Computed values

Calculations on an isolated sheet of rhombohedral Sb2Se3 (2L) with r2SCAN+D4 yield a cleavage energy E_cl of 0.26 J/m2.
Calculations on the neutral Na self-interstitial (Na_i) in rhombohedral ordered Rb0.5Na0.5F [R-3m, rhombohedral] (28-atom supercell, referenced to the pure elements) with PBEsol (remark: doubtful: it includes the strain energy of another functional's geometry) yield a formation energy of 2.47 eV.
With LAK, we obtain for an As dopant on a S site (AsS) in tetragonal ordered Ge0.5Si0.5S2 [I-4, tetragonal] (1 out of 20) a total magnetization of the cell of 1 μB and a maximum spin magnetic moment on a single atom of 0.390 μB.
With PBEsol, we obtain for the (100) surface of orthorhombic MgGeN2 [Pna21] (8.3 Å film) an IP of 4.91 eV.
Calculations on tetragonal NbN [I4_1md, tetragonal] with SevenNet-0 (machine-learned potential) yield a cell volume per atom of 11.1 Å3/atom. Experimentally, NbN (Fm-3m) has a volume of 10.47 Å³/atom (diffraction).
Calculations on a neutral N interstitial defect (N_i) in L12 Fe3Pd (32 atoms per supercell) with PBE yield a density of states within about 0.4 eV of the Fermi energy of 1.055 states/eV per atom, a spin polarization P close to the Fermi level of -55.50 % and a maximum spin magnetic moment on a single atom of 2.708 μB.
With PBE, we obtain for CuAu-ordered Ga0.5Al0.5N a calculated largest energy gap near the Fermi level of 2.923 eV and a calculated energy gap between occupied and unoccupied states of 2.923 eV.
With PET-MAD-S 1.6 (machine-learned potential), we obtain for Al substituting for Pb (site 1 of 5) in Pb5S3SeTe [R3m] (1 in 20) a substitution energy of 0.00 eV.
With HSE06@PBE, we obtain for the (0 1 0) face of orthorhombic BeCd2SSe2 [Imm2, orthorhombic] (12.3 Å thick film) a calculated E_g (direct) of 2.187 eV.
With PBE, we obtain for a neutral missing N atom (VN) (site 1 of 8) in monoclinic ordered Ge0.5Si2.5N4 [Pm, monoclinic] (28 atoms per supercell) an average outward displacement of the defect's nearest neighbors of -0.100 Å and a largest host-atom relaxation distance of 0.446 Å.
With PBE, we obtain for the (0 0 1) face of orthorhombic Mn2Ru3 [Immm, orthorhombic] (6.6 Å thick film) (remark: not the ground state) a net magnetic moment μ of 0.67 μB per atom.
With r2SCAN, we obtain for a Bi dopant on a Cd site (BiCd) in tetragonal ordered Zn0.5Cd0.5Te [P-4m2, tetragonal] (Bi doping level: 12.5%) a lattice parameter a of 4.469 Å, a c-axis lattice parameter of 6.512 Å, an average distance from the dopant site to its 4 nearest neighbors of 3.057 Å and a ΔV/V (per-atom volumes) of 2.300 %.
Calculations on the (0 0 1) face of orthorhombic ordered Sn0.5Ge0.5 [Pmma, orthorhombic] (H-capped slab of thickness 6.2 Å) with PET-OMat-S (machine-learned potential) yield an E_surf with the bulk solid and H2 molecules as reference states of 0.676 J/m2.
With PBE, we obtain for a neutral H interstitial defect (H_i) in rutile-type NiF2 (24 atoms per supercell) a largest host-atom relaxation distance of 0.554 Å.
Calculations on the (001) surface of TiO2 [Pnma] (4.5 Å film) with PBEsol yield an IP of 6.43 eV. As measured, TiO2 (P42/mnm) has an ionisation energy of 7.57 eV (single crystal, (001) face, UPS work function plus XPS valence-band edge).
With LDA, we obtain for trigonal Ga3N2P [P3m1, trigonal] a density of states within about 0.4 eV of the Fermi energy of 0.052 states/eV per atom.